{"compound": "Cs2SO4", "space_group": "Pnma", "method": "revPBE+D3", "cell volume per atom [Å^3/atom]": 21.3, "measured": "volume = 20.13 Å³/atom (diffraction)"}
{"compound": "tetragonal Mn2B", "method": "BEEF-vdW", "cell volume per atom [Å^3/atom]": 9.0, "measured": "volume = 9.29 Å³/atom (diffraction)"}
{"compound": "orthorhombic Sb2Se3", "space_group": "Pnma", "method": "r²SCAN+D3", "cell volume per atom [Å^3/atom]": 27.7, "measured": "volume = 26.92 Å³/atom (diffraction)"}
{"compound": "ZrSeS", "space_group": "P3m1", "method": "revPBE+D3", "cell volume per atom [Å^3/atom]": 22.2}
{"compound": "Nb3Br8", "space_group": "R-3m", "method": "revPBE+D3", "cell volume per atom [Å^3/atom]": 24.6, "measured": "volume = 25.64 Å³/atom (diffraction)"}
{"compound": "Tm2CdS4", "space_group": "Fd-3m", "method": "PBE+D3", "cell volume per atom [Å^3/atom]": 24.1}
{"compound": "Nb5Ga3", "space_group": "I4/mcm", "method": "vdW-DF2", "cell volume per atom [Å^3/atom]": 18.1, "measured": "volume = 16.78 Å³/atom (diffraction)"}
{"compound": "KDP-type NH6AsO4", "method": "BEEF-vdW", "cell volume per atom [Å^3/atom]": 10.0, "measured": "volume = 9.53 Å³/atom (diffraction)"}
{"compound": "Rb2Cu2TiS4", "space_group": "P42/mcm", "method": "DFT (PBE)", "cell volume per atom [Å^3/atom]": 23.8, "measured": "volume = 22.95 Å³/atom (153 K, diffraction)"}
{"compound": "Zn2In2S5", "space_group": "R3m", "method": "DFT (r2SCAN)", "cell volume per atom [Å^3/atom]": 22.1, "measured": "volume = 22.00 Å³/atom (diffraction)"}
{"compound": "β-RuP4", "space_group": "P-1", "method": "vdW-DF2", "cell volume per atom [Å^3/atom]": 17.2, "measured": "volume = 15.44 Å³/atom (diffraction)"}
{"compound": "Fe2MnSi", "space_group": "Fm-3m", "method": "LAK", "cell volume per atom [Å^3/atom]": 13.1, "measured": "volume = 10.92 Å³/atom (diffraction)"}